Formula; Symmetry; Method; Result; experiment
monoclinic ordered CdSnP₀.₅Sb₁.₅; C2; DFT-PBEsol; "shear modulus (Hill average) 20.35 GPa; Young's modulus (Hill average) 53.36 GPa; Poisson's ratio (Hill average) 0.311; longitudinal speed of sound in a polycrystal 3.633 km/s; transverse speed of sound in a polycrystal 1.903 km/s; elastic Debye temperature 200.2 K"; -
orthorhombic Sr₂Ga₃; Cmcm; MACE-MPA-0 (machine-learned potential); "shear modulus (Hill average) 23.02 GPa; Young's modulus (Hill average) 56.29 GPa; Poisson's ratio (Hill average) 0.223; longitudinal speed of sound in a polycrystal 3.786 km/s; transverse speed of sound in a polycrystal 2.261 km/s; elastic Debye temperature 244.3 K"; -
tetragonal CoPtNi₂Al₄; P4mm; PET-OMat-S (machine-learned potential); "shear modulus (Hill average) 61.99 GPa; Young's modulus (Hill average) 165.5 GPa; elastic constant C11 207.5 GPa; elastic constant C12 136.2 GPa; elastic constant C13 153.9 GPa; elastic constant C33 201.5 GPa"; -
HfZrTaTiO8; P2; SevenNet-l3i5 (machine-learned potential); "shear modulus (Hill average) 38.79 GPa; Young's modulus (Hill average) 107.6 GPa; highest zone-centre vibration of the computed cell 777.0 cm⁻¹; energy of mixing from Hf2TaTiO8 and Zr2TaTiO8 in the C222 structure 0.182 meV/atom; Poisson's ratio (Hill average) 0.387; longitudinal speed of sound in a polycrystal 5.758 km/s"; -
orthorhombic black P; -; vdW-DF2; "shear modulus (Hill average) 14.20 GPa; Young's modulus (Hill average) 36.37 GPa; Poisson's ratio (Hill average) 0.280"; "Young's modulus = 46 GPa (black phosphorus, suspended few-layer flakes 4-30 nm thick, in high vacuum, AFM nanoindentation); P (white, I-43m): shear modulus = 1.77 GPa, Poisson's ratio = 0.335"
monoclinic La₂Ag₂O₅; C2/m; SevenNet-0 (machine-learned potential); "shear modulus (Hill average) 30.88 GPa; Young's modulus (Hill average) 81.88 GPa; Poisson's ratio (Hill average) 0.326; longitudinal speed of sound in a polycrystal 4.202 km/s; transverse speed of sound in a polycrystal 2.136 km/s; elastic Debye temperature 285.0 K"; -
orthorhombic SrSnZnSb₂; Cmc2₁; MACE-MPA-0 (machine-learned potential); "shear modulus (Hill average) 17.02 GPa; Young's modulus (Hill average) 44.25 GPa; highest zone-centre vibration of the computed cell 138.0 cm⁻¹; Poisson's ratio (Hill average) 0.300; longitudinal speed of sound in a polycrystal 3.227 km/s; transverse speed of sound in a polycrystal 1.725 km/s"; -
rhombohedral LaScO₃; R3̄; DFT-PBEsol; "shear modulus (Hill average) 46.73 GPa; Young's modulus (Hill average) 125.8 GPa; elastic constant C11 230.2 GPa; elastic constant C12 127.8 GPa; elastic constant C13 92.26 GPa; elastic constant C33 168.3 GPa"; -
orthorhombic Ti₂TaGe₆; C222; PET-OMAD-S (machine-learned potential); "shear modulus (Hill average) 90.64 GPa; Young's modulus (Hill average) 221.0 GPa; Poisson's ratio (Hill average) 0.219; longitudinal speed of sound in a polycrystal 5.465 km/s; transverse speed of sound in a polycrystal 3.278 km/s; elastic Debye temperature 432.2 K"; -
monoclinic MnRu₅; P2/m; PET-OMat-S (machine-learned potential); "shear modulus (Hill average) 140.8 GPa; Young's modulus (Hill average) 343.5 GPa; highest zone-centre vibration of the computed cell 231.6 cm⁻¹; Poisson's ratio (Hill average) 0.220; longitudinal speed of sound in a polycrystal 5.851 km/s; transverse speed of sound in a polycrystal 3.507 km/s"; -
tetragonal Ca₆Sc₂Cu₅Au₃; I4mm; SevenNet-0 (machine-learned potential); "shear modulus (Hill average) 18.72 GPa; Young's modulus (Hill average) 50.30 GPa; highest zone-centre vibration of the computed cell 197.9 cm⁻¹; energy of mixing from Ca3ScAu4 and Ca3ScCu4 in the P4/mmm structure 5.639 meV/atom; Poisson's ratio (Hill average) 0.343; longitudinal speed of sound in a polycrystal 3.643 km/s"; -
rhombohedral Cs₂K₂CdAsP; R3m; DFT-HSE06; "shear modulus (Hill average) 6.04 GPa; Young's modulus (Hill average) 15.88 GPa; energy of mixing from Cs2K2CdP2 and Cs2K2CdAs2 in the R-3m structure 0.786 meV/atom; Poisson's ratio (Hill average) 0.314; longitudinal speed of sound in a polycrystal 2.671 km/s; transverse speed of sound in a polycrystal 1.391 km/s"; -
monoclinic Nb₄PdPt₃Ge₄; Pm; PET-OMat-S (machine-learned potential); "shear modulus (Hill average) 67.52 GPa; Young's modulus (Hill average) 181.4 GPa; highest zone-centre vibration of the computed cell 264.1 cm⁻¹; energy of mixing from NbPtGe and NbPdGe in the Pnma structure -2.294 meV/atom; Poisson's ratio (Hill average) 0.343; longitudinal speed of sound in a polycrystal 4.954 km/s"; -
orthorhombic ordered MgMo₀.₇₅W₀.₂₅N₂; Imm2; SevenNet-0 (machine-learned potential); "shear modulus (Hill average) 89.56 GPa; Young's modulus (Hill average) 243.4 GPa; highest zone-centre vibration of the computed cell 786.8 cm⁻¹; energy of mixing from MgMoN2 and MgWN2 in the P63/mmc structure -0.902 meV/atom; Poisson's ratio (Hill average) 0.359; longitudinal speed of sound in a polycrystal 7.542 km/s"; -
orthorhombic HfNbAg₂Ge₄; Imma; PET-OMat-S (machine-learned potential); "shear modulus (Hill average) 44.73 GPa; Young's modulus (Hill average) 117.9 GPa; highest zone-centre vibration of the computed cell 214.8 cm⁻¹; energy of mixing from HfAgGe2 and NbAgGe2 in the P4/nmm structure 6.932 meV/atom; Poisson's ratio (Hill average) 0.318; longitudinal speed of sound in a polycrystal 4.274 km/s"; -
NaCl-type HgTe; -; PET-OMat-S (machine-learned potential); "shear modulus (Hill average) 18.83 GPa; Young's modulus (Hill average) 50.35 GPa; elastic constant C11 84.91 GPa; elastic constant C12 34.72 GPa; elastic constant C44 15.52 GPa; Poisson's ratio (Hill average) 0.337"; HgTe (F-43m): shear modulus = 14.7 GPa, Young's modulus = 39.4 GPa (290 K, Hill average from single-crystal stiffnesses), Poisson's ratio = 0.344 (isotropic average of measured elastic constants)
monoclinic Sb₄ScBi₃Se₆Te₆; Pm; PET-OMAD-S+D3(BJ) (machine-learned potential); "shear modulus (Hill average) 22.91 GPa; Young's modulus (Hill average) 58.97 GPa; highest zone-centre vibration of the computed cell 231.8 cm⁻¹; energy of mixing from Sb2Sc2Se3Te3 and Sb2Bi2Se3Te3 in the R3m structure 15.75 meV/atom; Poisson's ratio (Hill average) 0.287"; -
tetragonal NiAuSn₄; P4/mmm; MACE-MPA-0 (machine-learned potential); "shear modulus (Hill average) 16.91 GPa; Young's modulus (Hill average) 47.16 GPa; elastic constant C11 100.7 GPa; elastic constant C12 69.37 GPa; elastic constant C13 54.89 GPa; elastic constant C33 113.0 GPa"; -
tetragonal Al₂Te₅; I4/m; DFT-HSE06; "shear modulus (Hill average) 16.85 GPa; Young's modulus (Hill average) 36.79 GPa; elastic constant C11 36.66 GPa; elastic constant C12 -7.92 GPa; elastic constant C13 7.13 GPa; elastic constant C33 62.42 GPa"; -
trigonal HfZr₂Ru₉C₃; P3̄m1; SevenNet-l3i5 (machine-learned potential); "shear modulus (Hill average) 75.83 GPa; Young's modulus (Hill average) 207.1 GPa; highest zone-centre vibration of the computed cell 499.1 cm⁻¹; energy of mixing from HfRu3C and ZrRu3C in the Pm-3m structure 0.436 meV/atom; Poisson's ratio (Hill average) 0.366; longitudinal speed of sound in a polycrystal 5.835 km/s"; -
tetragonal TiRh₂Al; I4/mmm; PET-MAD-S 1.6 (machine-learned potential); "shear modulus (Hill average) 66.37 GPa; Young's modulus (Hill average) 178.1 GPa; elastic constant C11 276.9 GPa; elastic constant C12 129.5 GPa; elastic constant C13 167.9 GPa; elastic constant C33 208.6 GPa"; -
orthorhombic Y₃AlSe₂; Immm; PET-MAD-S 1.6 (machine-learned potential); "shear modulus (Hill average) 45.13 GPa; Young's modulus (Hill average) 109.5 GPa; Poisson's ratio (Hill average) 0.213; longitudinal speed of sound in a polycrystal 5.045 km/s; transverse speed of sound in a polycrystal 3.046 km/s; elastic Debye temperature 339.8 K"; -
monoclinic Sn₃PtS₈; P2/m; SevenNet-l3i5+D3(BJ) (machine-learned potential); "shear modulus (Hill average) 22.67 GPa; Young's modulus (Hill average) 57.39 GPa; Poisson's ratio (Hill average) 0.266"; -
trigonal AgMnSe₂; P3̄m1; SevenNet-0 (machine-learned potential); "shear modulus (Hill average) 14.51 GPa; Young's modulus (Hill average) 40.39 GPa; elastic constant C11 85.78 GPa; elastic constant C12 50.06 GPa; elastic constant C13 49.94 GPa; elastic constant C33 90.15 GPa"; -